Calculated properties

formula & symmetry & case & method & remark & result & measured \\
\hline
CN & Pnnm & +2.4% biaxial strain in the (010) plane & RS-DDH & doubtful: the cell may not be fully relaxed & calculated E$_{g}$ (direct) 5.618 eV & - \\
CaAuZn2Sn & I4mm & - & SevenNet-l3i5 (machine-learned potential) & - & modulus of rigidity (Hill average) 7.78 GPa; Hill-averaged Young's modulus 22.24 GPa; elastic stiffness coefficient c$_{11}$ 55.48 GPa; elastic stiffness coefficient c$_{12}$ 45.08 GPa; elastic stiffness coefficient c$_{13}$ 50.28 GPa; elastic stiffness coefficient c$_{33}$ 84.70 GPa & - \\
tetragonal Ba$_{2}$Y$_{2}$Li$_{3}$Ag & I4mm, No. 107 & - & PBEsol & - & mean atomic volume 29.5 Å^3/atom & - \\
tetragonal AgCuScAlS$_{4}$ & I$\bar{4}$, No. 82 & - & SOGGA11 & doubtful: it includes the strain energy of another functional's geometry & enthalpy of formation -0.86 eV per atom & - \\
orthorhombic YAl & Cmcm, No. 63 & - & PBEsol & - & cell parameter a 3.745 Å; b 11.55 Å; length of lattice vector c 4.414 Å; mass per unit volume 4.033 g/cm^3; average nearest-neighbour interatomic distance 2.883 Å & a = 3.884, b = 11.522, c = 4.385 Å (on the paper's own axes), density = 3.921 g/cm³ (X-ray density) \\
orthorhombic TaWCN & Pmm2, No. 25 & - & r2SCAN & - & enthalpy of formation -0.75 eV per atom & - \\
rhombohedral Rb$_{2}$BaSrI$_{6}$ & R3, No. 146 & - & PBEsol & - & static dielectric constant ε$_{0}$ 6.3 & - \\
orthorhombic CrNi$_{2}$ & Immm, No. 71 & lattice fixed to that of MoNi$_{2}$ & SevenNet-l3i5 (machine-learned potential) & without LO-TO splitting & highest Γ-point phonon frequency 226 1/cm & - \\
tetragonal Zr$_{2}$Ir$_{2}$BiSb & P$\bar{4}$m2, No. 115 & - & SCAN+rVV10 & - & harmonic mean of the directional hole effective masses 0.274 m₀ & - \\
triclinic Ba$_{2}$B$_{2}$S$_{5}$ & P1, No. 1 & - & PBEsol & - & electron effective mass m* 1.65 m₀ & - \\
cubic In$_{3}$Zn & Pm$\bar{3}$m, No. 221 & - & r2SCAN+D3(BJ)-ATM & - & free-carrier plasma energy averaged over all directions 10.70 eV; orientationally averaged ρλ figure of merit 7.301 10⁻¹⁶ Ω m² & - \\
V2Fe3Al & P4/mmm & - & r2SCAN & - & electronic DOS in a window of about ±0.2 eV centered on the Fermi energy 0.584 states/eV per atom; electron spin polarization in an energy window around E$_{F}$ 66.31 %; largest on-site spin moment 1.849 μB & - \\